[DFT-LDA] TiNi2Si6 [#164], Sc on the Ti site (Sc(Ti)), 1 in 4: density of electronic states g(E) within roughly 0.4 eV on either side of the Fermi level = 0.364 states/eV per atom
[SevenNet-l3i5 (machine-learned potential)] AgGaAl5 [#123], neutral Ga monovacancy (V(Ga)), 28-atom cell, from the pure elements: formation energy E_f = 0.5 eV
[DFT-LDA] HfZrSe3Te [Pm], neutral Hf interstitial, 24-atom cell, from the pure elements (remark: doubtful: it includes the strain energy of another functional's geometry): formation energy E_f = -1.5 eV
[GGA-PBEsol] La2Sc3 [#166]: enthalpy of formation = 0.1 eV per atom
[HSE] (1 0 0) TaMo10 surface [#12], 16.8 Å film (remark: doubtful: it includes the strain energy of another functional's geometry): surface energy σ = 3.7 J m⁻²
[N12] (1 0 0) BaSr2Zn4 surface [#71], 11.0 Å film: density of electronic states g(E) within roughly 0.2 eV on either side of the Fermi level = 0.961 states/eV per atom
[r²SCAN+rVV10] Zn3GaAlN4 [Cc], neutral N vacancy (site 1 of 4), 36-atom cell, from the pure elements: formation energy E_f = 2.8 eV
[vdW-DF] Ca3ZnMnO6 [#167] (remark: not the ground state): largest atomic spin magnetic moment = 2.581 μ_B [observed: ordered moment 2.43 μB (for Mn, neutron powder diffraction)]
[r²SCAN] (0 0 1) CrB-type NiB surface, 7.4 Å film: density of electronic states g(E) within roughly 0.2 eV on either side of the Fermi level = 0.323 states/eV per atom
[PET-MAD-S 1.6 (machine-learned potential)] Ti2ZnAl3 [#65]: lowest optical-branch frequency at the BZ center (negative for an imaginary mode) = 160.4 cm^-1
[vdW-DF] CrAg3Se4 [#215], Cd on the Ag site (Cd(Ag)), 8.33% Cd: density of electronic states g(E) within roughly 0.4 eV on either side of the Fermi level = 0.488 states/eV per atom, electron spin polarization in an energy window around EF = 45.03 %, net spin magnetic moment per cell = 5.399 μ_B, largest atomic spin magnetic moment = 2.071 μ_B
[GGA-PBEsol] cubic TiS2 [#227], Rh on the Ti site (Rh(Ti)), 1 in 16: calculated gap between the highest occupied and lowest unoccupied levels = 0.000 eV
[GGA-PBEsol] (0 0 1) Pd3AuSn surface [#15], 9.2 Å film: work function = 5.0 eV
[r²SCAN] Zr5Se4 [I4/m], (110) surface, 7.3 Å film: average distance from each atom to its closest neighbor = 2.750 Å, geometric slab thickness excluding atomic radii = 4.832 Å, min. internuclear distance = 2.732 Å
[r²SCAN] ZnFePO5 [#2], neutral O monovacancy (V(O)) (site 4 of 5), 32-atom cell: displacement d_max of the most displaced host atom = 0.737 Å
[HISS+SOC] (1 0 0) Ni2GaGe2 surface [#59], 8.0 Å film: density of electronic states g(E) within roughly 0.2 eV on either side of the Fermi level = 0.249 states/eV per atom
[r²SCAN+rVV10] Fe2Pd5Au [#55], neutral Au monovacancy (V(Au)), 32-atom cell: density of electronic states g(E) within roughly 0.4 eV on either side of the Fermi level = 0.695 states/eV per atom, electron spin polarization in an energy window around EF = -56.21 %, net spin magnetic moment per cell = 34.17 μ_B, largest atomic spin magnetic moment = 3.609 μ_B
[HSE] Sr2CaAg2 [P4/mbm], neutral Ca vacancy, 30-atom cell: density of electronic states g(E) within roughly 0.4 eV on either side of the Fermi level = 0.567 states/eV per atom
[vdW-DF-C09] (1 1 0) CrRh8 surface [#139], 11.3 Å film: density of electronic states g(E) within roughly 0.2 eV on either side of the Fermi level = 1.250 states/eV per atom
[PET-OMat-S (machine-learned potential)] ZnTe [F-43m], (110) surface, 17.1 Å film: surface energy σ = 0.2 J m⁻² [observed: surface energy 0.56 J/m² ((110) face, fracture energy, fracture experiments)]
[rMS-RPBEl] Hf3S3Se2Te [P3m1], Sb substituting for Te, 1 in 4 (remark: doubtful: it includes the strain energy of another functional's geometry): energy of substitution = 1.3 eV
[HSE] KNaC2 [#62]: enthalpy of formation = 0.2 eV per atom
[HSE] Si2N2O [#36], Cd on the Si site (Cd(Si)), 1 in 16: energy of substitution = 9.6 eV
[MS-B86bl] BeCd3O4 [#31], Cu on the Cd site (Cu(Cd)) (site 2 of 2), 1 in 12: net spin magnetic moment per cell = 1 μ_B, largest atomic spin magnetic moment = 0.657 μ_B
[AM05] (10-10) PdAu3 surface [#194], 9.8 Å film: work function = 5.2 eV
[PET-OMat-S (machine-learned potential)] Y3ScAg2 [P4/mmm]: average volume per atom = 26 Å3/atom
[GGA-PBEsol] Pt4Si [#129]: bulk elastic modulus = 251 GPa
[HSE] CdSn4Te5 [I4], (110) surface, 20.9 Å film: CBM depth below vacuum = 4.2 eV
[TASK] Hf4NbC4 [#87], neutral interstitial Ne atom (Ne(i)), 36-atom cell: density of electronic states g(E) within roughly 0.4 eV on either side of the Fermi level = 0.285 states/eV per atom
[SCAN+rVV10] YScPd4Sn2 [#166]: density of electronic states g(E) within roughly 0.4 eV on either side of the Fermi level = 0.452 states/eV per atom
[rev-vdW-DF2] Ca4Ag4Te4ICl3 [Cm]: electron effective mass m* = 0.26 m_e
[r²SCAN] Ta4Os3Ru [#5]: average volume per atom = 16 Å3/atom